Simulation summary

Formula & Space group & experiment & Functional & Calculated Eg [eV] \\
\hline
boron nitride & #187 & optical gap = 6.04 eV (deep-UV cryogenic micro-photoluminescence of the exciton) & rVV10 & 4.29 \\
Zn7BeS5Se3 & #156 & - & DFT (r2SCAN) & 2.23 \\